Simulation summary

1. Pb2ScNbO6 (Amm2): HSE theoretical minimum direct band gap 3.747 eV; vs measured: Pb2ScNbO6 (alloy, Pm-3m): band gap = 3.2 eV (optical absorption edge)
2. HfGeO4 (Cmmm): GGA-PBEsol lowest zone-centre optic mode frequency (negative when imaginary) 132.1 cm-1
3. VAlB4 (Pmmm), on the lattice of TaAlB4: LAK N(E) within ~0.2 eV of EF 0.371 states/eV per atom
4. ZrPtS2Se2 (C2/m), -1% biaxial strain in the (100) plane: PBE+D3(BJ) elastic strain energy 1.736 meV atom⁻¹, average in-plane stress (σxx + σyy)/2 (tensile > 0) -1.228 GPa
5. Ni3PdGe4 (Pm): LAK N(E) within ~0.2 eV of EF 0.291 states/eV per atom
6. PdNiSi2 (Pmc21), -1% uniaxial strain along [001]: GGA-PBEsol N(E) within ~0.2 eV of EF 0.270 states/eV per atom, tension-positive uniaxial stress -2.196 GPa
7. H12CrN4Cl2I (C2/m): PBE0 largest local spin magnetic moment μ_spin 2.968 μ_B
8. Ge7C (P3m1): WC (remark: doubtful: it includes the strain energy of another functional's geometry) enthalpy of formation 0.35 eV/atom